First-principles data

compound & space group & case & functional & remark & result & experimental value \\
\hline
CaPd$_{2}$PAs & I4mm, No. 107 & point defect Sn$_{As}$, 1 in 9 & DFT (r2SCAN) & - & a-axis length 4.234 angstrom; cell length c 10.03 angstrom; average nearest-neighbor distance at the 5-coordinate dopant site 2.617 angstrom; relative variation of the volume per atom 1.163 % & - \\
La$_{4}$Ni$_{3}$Sb$_{8}$ & Fmm2, No. 42 & - & DFT (r2SCAN) & - & a-axis length 8.823 angstrom; b 8.823 angstrom; cell length c 20.11 angstrom & - \\
Zr$_{4}$SnC$_{2}$Se & P$\bar{6}$m2, No. 187 & - & DFT (r2SCAN) & - & a-axis length 3.432 angstrom; cell length c 13.59 angstrom; density 7.029 g/cm3; avg. NN distance r$_{NN}$ 2.483 angstrom; minimum distance between any two atoms 2.328 angstrom & - \\
Co$_{3}$AgCu$_{3}$ & I4mm, No. 107 & point defect Li$_{Cu}$ (next to 4 Co and 8 Cu), 1 in 15 & DFT (r2SCAN) & - & a-axis length 2.603 angstrom; cell length c 25.01 angstrom; average nearest-neighbor distance at the 12-coordinate dopant site 2.563 angstrom; relative variation of the volume per atom 0.117 % & - \\
BiTaO4 & P-1 & C substituting for O (site 2 of 8), 6.25% C & hybrid DFT (HSE06) & - & a-axis length 5.636 angstrom; b 7.937 angstrom; cell length c 7.772 angstrom; average nearest-neighbor distance at the 2-coordinate dopant site 2.243 angstrom; relative variation of the volume per atom 2.848 % & - \\
ordered CuTe$_{0.5}$S$_{0.5}$ & P2$_{1}$, No. 4 & - & DFT (PBEsol) & - & a-axis length 4.007 angstrom; b 7.926 angstrom; cell length c 5.344 angstrom; density 6.050 g/cm3; avg. NN distance r$_{NN}$ 2.310 angstrom; mean Te–neighbor distance (4 nearest neighbors) 2.548 angstrom & - \\
Y$_{4}$RuPt$_{3}$ & P4/mmm, No. 123 & point defect Hf$_{Y}$ (14-fold site), 1 in 16 & DFT (r2SCAN) & - & a-axis length 3.432 angstrom; cell length c 13.94 angstrom; average nearest-neighbor distance at the 14-coordinate dopant site 3.102 angstrom; relative variation of the volume per atom -0.805 % & - \\
alpha-rubidium azide & - & - & hybrid DFT (HSE06) & - & a-axis length 6.376 angstrom; cell length c 7.607 angstrom & a = 6.31 Å (diffraction) \\
FeCo6Ni2 & Immm & - & DFT (r2SCAN) & - & a-axis length 2.451 angstrom; b 7.335 angstrom; cell length c 10.86 angstrom; density 8.958 g/cm3; avg. NN distance r$_{NN}$ 2.429 angstrom; minimum distance between any two atoms 2.415 angstrom & - \\
YPtP & P-6m2 & - & DFT (r2SCAN) & - & a-axis length 4.100 angstrom; cell length c 3.922 angstrom & - \\
Cd2HgS3 & Cm & Cu substituting for Cd (site 4 of 4), 1 in 12 & DFT (r2SCAN) & - & a-axis length 15.32 angstrom; b 4.143 angstrom; cell length c 9.848 angstrom; average nearest-neighbor distance at the 4-coordinate dopant site 2.314 angstrom; relative variation of the volume per atom -2.069 % & - \\
Ba$_{2}$Pd$_{4}$AuGe$_{3}$ & P$\bar{4}$m2, No. 115 & - & DFT (r2SCAN) & - & a-axis length 4.508 angstrom; cell length c 10.51 angstrom & - \\
AgCu$_{3}$Au$_{4}$Sn$_{4}$ & C2/m, No. 12 & - & DFT (r2SCAN) & - & a-axis length 5.827 angstrom; b 13.04 angstrom; cell length c 5.910 angstrom; density 11.55 g/cm3; avg. NN distance r$_{NN}$ 2.701 angstrom; ∠(a, c) of the conventional cell 91.11 ° & - \\
Pt$_{3}$Au & Pmmm, No. 47 & - & DFT (r2SCAN) & - & a-axis length 2.815 angstrom; b 3.999 angstrom; cell length c 5.618 angstrom & - \\
Bi2O2Te & I4/mmm & Ta substituting for Bi, 1 in 10 & DFT (PBEsol) & - & a-axis length 3.957 angstrom; cell length c 12.46 angstrom; average nearest-neighbor distance at the 4-coordinate dopant site 1.974 angstrom; relative variation of the volume per atom -1.821 % & - \\
CoPtF6 & R-3 & Cr substituting for Co, 1 in 4 & DFT (r2SCAN) & - & a-axis length 4.978 angstrom; cell length c 13.69 angstrom; average nearest-neighbor distance at the 6-coordinate dopant site 1.911 angstrom; relative variation of the volume per atom -0.129 % & - \\
Mn$_{3}$Ir$_{5}$ & Cmmm, No. 65 & point defect Cu$_{Mn}$ (next to 10 Ir and 2 Mn), 1 in 12 & DFT (r2SCAN) & - & a-axis length 7.345 angstrom; b 7.774 angstrom; cell length c 3.879 angstrom; average nearest-neighbor distance at the 12-coordinate dopant site 2.692 angstrom; relative variation of the volume per atom -0.357 % & - \\
KBaSb & F-43m & Si substituting for Sb, 1 in 8 & DFT (r2SCAN) & - & a-axis length 8.215 angstrom; average nearest-neighbor distance at the 8-coordinate dopant site 3.508 angstrom; relative variation of the volume per atom -1.148 % & - \\
Cr$_{5}$S$_{8}$ & C2/m, No. 12 & - & DFT (PBEsol) & not the ground state & a-axis length 10.42 angstrom; b 6.765 angstrom; cell length c 7.764 angstrom & - \\
Tl$_{4}$InI$_{5}$ & - & (010)-oriented film, about 10 Å thick & DFT (PBEsol) & - & a-axis length 4.857 angstrom; b 24.28 angstrom; avg. NN distance r$_{NN}$ 3.364 angstrom; vertical distance between the top and bottom atoms 6.795 angstrom & - \\
BaTa$_{6}$O$_{16}$ & Amm2, No. 38 & point defect S$_{O}$ (site 4 of 10), 1 in 32 & hybrid DFT (HSE06) & - & a-axis length 3.870 angstrom; b 10.57 angstrom; cell length c 15.21 angstrom; average nearest-neighbor distance at the 2-coordinate dopant site 2.353 angstrom; relative variation of the volume per atom 3.399 % & - \\
Ti2Al & I4/mmm & - & DFT (r2SCAN) & - & a-axis length 3.174 angstrom; cell length c 9.871 angstrom & - \\
Al$_{3}$B$_{2}$P$_{5}$ & R3m, No. 160 & - & DFT (r2SCAN) & - & a-axis length 3.602 angstrom; cell length c 45.23 angstrom & - \\
TaFe$_{2}$Sn & Fm$\bar{3}$m, No. 225 & point defect Ga$_{Sn}$, 1 in 8 & DFT (r2SCAN) & not the ground state & a-axis length 6.176 angstrom; average nearest-neighbor distance at the 8-coordinate dopant site 2.602 angstrom; relative variation of the volume per atom -0.908 % & - \\
AgAlS2 & P3m1 & Ge substituting for Al, 5.56% Ge & DFT (r2SCAN) & - & a-axis length 3.527 angstrom; cell length c 6.846 angstrom; average nearest-neighbor distance at the 6-coordinate dopant site 2.507 angstrom; relative variation of the volume per atom 0.460 % & - \\
IrCoNi$_{4}$Al$_{6}$ & Fmm2, No. 42 & - & DFT (r2SCAN) & - & a-axis length 5.707 angstrom; b 5.709 angstrom; cell length c 17.69 angstrom & - \\
Heusler MnCo$_{2}$Si & - & point defect Au$_{Si}$, 25% Au & DFT (PBEsol) & - & a-axis length 5.619 angstrom; average nearest-neighbor distance at the 8-coordinate dopant site 2.547 angstrom; relative variation of the volume per atom 3.244 % & - \\
ordered In$_{0.375}$Ga$_{0.625}$P & Cm, No. 8 & point defect Cd$_{Ga}$ (site 2 of 5), 1 in 15 & DFT (r2SCAN) & - & a-axis length 6.898 angstrom; b 3.984 angstrom; cell length c 26.25 angstrom; average nearest-neighbor distance at the 4-coordinate dopant site 2.540 angstrom; relative variation of the volume per atom 0.810 % & - \\
ZrNiCuAl & P$\bar{6}$m2, No. 187 & point defect Hf$_{Zr}$ (8-fold site), 1 in 8 & DFT (r2SCAN) & - & a-axis length 4.140 angstrom; cell length c 7.993 angstrom; average nearest-neighbor distance at the 8-coordinate dopant site 2.692 angstrom; relative variation of the volume per atom -0.242 % & - \\
CaIr$_{2}$Si & I4$_{1}$/amd, No. 141 & - & DFT (r2SCAN) & - & a-axis length 4.147 angstrom; cell length c 33.51 angstrom & - \\
Tb$_{3}$Mn$_{3}$Ga$_{2}$Si & P31m, No. 157 & point defect Al$_{Ga}$, 1 in 6 & DFT (PBEsol) & - & a-axis length 6.929 angstrom; cell length c 3.903 angstrom; average nearest-neighbor distance at the 9-coordinate dopant site 2.868 angstrom; relative variation of the volume per atom 0.393 % & - \\
Hf$_{2}$ZnN & R$\bar{3}$m, No. 166 & - & DFT (r2SCAN) & - & a-axis length 3.214 angstrom; cell length c 20.62 angstrom; density 11.78 g/cm3; avg. NN distance r$_{NN}$ 2.396 angstrom; minimum distance between any two atoms 2.239 angstrom & - \\